Within r²SCAN, Al1 Li1 Si1 [P4/nmm] is found to have an energy of formation of -0.17 eV per atom.

Within AM05, Ag1 Ti1 [P4/nmm] is found to have an energy of formation of -0.08 eV per atom. Experimentally, Ag1 Ti1 (P4/nmm) has a formation enthalpy of -3.199 kJ/mol (powder, direct synthesis calorimetry).

Within r²SCAN, C3 Hf2 Ta1 [P-3m1] is found to have an energy of formation of -1.04 eV per atom.

Mo1 Si1 W1 [R3m] was studied in PW91, where its energy of formation equals 0.20 eV per atom.

Within PET-OMAD-S+D3(BJ) (machine-learned potential), InGaAl2N4 [I-42m] is found to have an energy of formation of -0.93 eV per atom.

Within PET-MAD-S 1.6 (machine-learned potential), CuAl6 [R-3] is found to have an energy of formation of -0.03 eV per atom.

chalcopyrite LiGaTe2 was studied in PBEsol, where its energy of formation equals -0.58 eV per atom.

Within r²SCAN, Cd2 Si2 Sr1 [I4/mmm] (remark: doubtful: it includes the strain energy of another functional's geometry) is found to have an energy of formation of -0.25 eV per atom.

Within PET-MAD-S 1.6 (machine-learned potential), In1 W3 [Fm-3m] is found to have an energy of formation of 0.59 eV per atom.

Within LDA, B2 YZn [Pm-3m] is found to have an energy of formation of -0.36 eV per atom. Experimentally, it has a formation enthalpy of -89.79 kJ/mol (powder, 298 K, zinc vapour pressure by dew point).

WMoGeSi [P3m1] was studied in PET-MAD-S 1.6 (machine-learned potential), where its energy of formation equals -0.06 eV per atom.

B6 Sc2 Zr1 [R-3m] was studied in PBEsol, where its energy of formation equals -0.95 eV per atom.